Computed values

At the LDA level, Be7NbO9F (P2) shows a formation energy of -3.08 eV per atom. At the r²SCAN+rVV10 level, AuTe2Cl (Cmcm) shows a ρ of 7.59 g/cc, an atomisation energy per atom of 2.88 eV per atom and an electronic density of states at the Fermi level N(EF) of 0.057 per eV per atom. At the HSE06 level, zavaritskite (BiOF) (P4/nmm) shows a theoretical energy band gap of 4.52 eV. When it is measured, the band gap is 3.64 eV (optical gap). At the HSE06 level, Na2CO3 (C2/m) shows a theoretical energy band gap of 6.01 eV.